Benchmark for inverse Heusler Mn2CoGa

Net moment
- calculated, GGA-PBE: 0.502 μB/atom
- expt.: 0.495 μB (saturation moment per atom, polycrystal, 5 K, SQUID)
- expt.: 0.5125 μB (saturation moment per atom, polycrystal, 5 K, SQUID VSM magnetisation)
- expt.: 0.525 μB (saturation moment per atom, 5 K, magnetometry)

Band gap
- calculated, GGA-PBE: 0.00 eV
- calculated, HISS: 0.00 eV
- calculated, PBEsol+DMFT: 0.00 eV
- calculated, HSE06: 0.00 eV
- calculated, r²SCAN: 0.00 eV
- expt.: 0 eV (metallic, no gap)